First-principles data

We ran SevenNet-0 (machine-learned potential) on EuGaSi (#194) and found that its cell volume per atom is 22.4 Å^3/atom.
When LiRuNiGa (#216) is calculated with TM, the cell volume per atom is 12.0 Å^3/atom.
When AgCu$_{3}$Au$_{3}$In (#187) (at 9 GPa) is calculated with MACE-MPA-0 (machine-learned potential), the cell volume per atom is 15.4 Å^3/atom.
We ran PET-MAD-S 1.6+D3(BJ) (machine-learned potential) on AgLi2IrH6 (P-3m1) (-0.5% biaxial strain in the (0001) plane) and found that its cell volume per atom is 9.9 Å^3/atom.
When Sn (#223) is calculated with GFN1-xTB (tight binding), the cell volume per atom is 19.9 Å^3/atom. In experiments on Sn (I41/amd), the volume is 27.05 Å³/atom (diffraction).
We ran r2SCAN meta-GGA on Ti$_{4}$Ru$_{3}$ (#148) and found that its cell volume per atom is 14.7 Å^3/atom.
When GaSCl (#38) ((001) biaxial strain, ε = +0.75%) is calculated with r2SCAN+D3(BJ), the cell volume per atom is 26.1 Å^3/atom.
We ran DFT-LDA on CoPt$_{2}$PdSi$_{4}$ (#6) and found that its cell volume per atom is 13.7 Å^3/atom.
We ran r2SCAN+SOC on Y$_{3}$ScGeBiS$_{2}$ (#6) and found that its cell volume per atom is 24.0 Å^3/atom.
When ordered K$_{0.75}$Na$_{0.25}$Cl$_{2}$F (#139) is calculated with r2SCAN meta-GGA, the cell volume per atom is 23.1 Å^3/atom.
We ran rev-vdW-DF2 on ordered WS$_{1.5}$Se$_{0.5}$ (#8) and found that its cell volume per atom is 18.7 Å^3/atom.
We ran HSE06 hybrid DFT on Zr$_{3}$NbAl$_{2}$C$_{2}$ (#156) and found that its cell volume per atom is 16.4 Å^3/atom.
We ran DFT (PBEsol) on InGa$_{2}$BSb$_{4}$ (#160) (at 1 GPa) and found that its cell volume per atom is 26.7 Å^3/atom.
When MgIn$_{2}$S$_{4}$ (#186) (-1% strain applied along the [1-100] axis) is calculated with r2SCAN+D3(BJ), the cell volume per atom is 23.3 Å^3/atom. Experiment gives unstrained MgIn2S4 (Fd-3m) a volume of 21.80 Å³/atom (diffraction).
We ran PET-OMat-S (machine-learned potential) on Ta3NbFe4Co4Ga4 (P-43m) (at 4 GPa) and found that its cell volume per atom is 12.8 Å^3/atom.
We ran r2SCAN meta-GGA on Li$_{3}$BiTe$_{4}$ (#139) and found that its cell volume per atom is 27.3 Å^3/atom.
When Pd$_{10}$InHgSe$_{2}$ (#139) ((001) biaxial strain, ε = -1%) is calculated with PET-MAD-S 1.6 (machine-learned potential), the cell volume per atom is 16.5 Å^3/atom.
We ran PET-MAD-S 1.6 (machine-learned potential) on CsAsS$_{3}$ (#71) and found that its cell volume per atom is 32.2 Å^3/atom.
We ran MACE-MPA-0 (machine-learned potential) on Ni$_{6}$Au$_{2}$SnPb$_{11}$ (#6) and found that its cell volume per atom is 23.2 Å^3/atom.
We ran r2SCAN meta-GGA on VNi$_{2}$Ge (#11) and found that its cell volume per atom is 12.0 Å^3/atom.
When Zr$_{5}$Al$_{4}$ (#193) is calculated with r2SCAN meta-GGA, the cell volume per atom is 19.9 Å^3/atom.
We ran r2SCAN meta-GGA on Be$_{3}$HgS$_{4}$ (#215) and found that its cell volume per atom is 17.1 Å^3/atom.
When CaTi$_{2}$O$_{4}$ (#63) ((001) biaxial strain, ε = -0.5%) is calculated with r2SCAN meta-GGA, the cell volume per atom is 10.7 Å^3/atom. Measurements on unstrained CaTi2O4 (Cmcm) find a volume of 10.87 Å³/atom (diffraction).
We ran PET-OMat-S (machine-learned potential) on ε-In$_{2}$S$_{3}$ (+1.5% strain applied along the [0001] axis) and found that its cell volume per atom is 23.1 Å^3/atom. When unstrained In2S3 (R-3c) is measured, the volume is 21.83 Å³/atom (diffraction).